DFT results

* Cu$_3$In$_2$Sn$_3$ [#166], using the Ag$_3$In$_2$Sn$_3$ cell parameters: r2SCAN+rVV10 theoretical band gap 0.0 eV
* C$_3$H$_6$CrN$_2$O$_6$ [#11]: HSE theoretical band gap 2.8 eV
* Pb$_3$CdSe$_4$ [#166]: HLE17 theoretical band gap 1.1 eV
* C$_8$H$_{14}$O$_4$ [#1], biaxially strained by -0.5% in the (010) plane: r2SCAN0 (remark: doubtful: the cell may not be fully relaxed) theoretical band gap 7.9 eV
* Ni2Al [I4/mmm]: HSE theoretical band gap 0.0 eV
* trilithium vanadate (Li$_3$VO$_4$) [#13]: HSE theoretical band gap 3.7 eV; vs lab value: Li3VO4 (Pmn21): optical gap = 3.87 eV (single crystal, UV-visible transmission edge)
* HfSi3C4 [Amm2]: HSE theoretical band gap 1.8 eV
* Ba$_3$Sr$_3$Zn$_2$CdGe$_3$ [#44]: GGA-PBEsol theoretical band gap 0.0 eV